Computed values

1. CaTa2C3 (space group P-3m1): DFT (r2SCAN) volume 12.5 Å³/atom
2. CaAu2Al (space group P63/mmc): DFT (r2SCAN) volume 21.2 Å³/atom
3. KNbS2 (space group P63/mmc): r2SCAN+rVV10 volume 19.8 Å³/atom; vs measured: volume = 19.65 Å³/atom (diffraction)
4. Heusler Co2TaAl: DFT-PBE volume 13.2 Å³/atom
5. Tl2FeAlO4 (space group I-4): r2SCAN+rVV10 volume 15.6 Å³/atom
6. Nb2NiC2 (space group I4/mmm): DFT (r2SCAN) volume 11.5 Å³/atom
7. Cs2NaCrBr6 (space group P-3m1): r2SCAN+rVV10 volume 32.4 Å³/atom
8. SbOF (space group P213): DFT-PBE volume 18.0 Å³/atom; vs measured: SbOF (Pnma): volume = 16.62 Å³/atom (diffraction)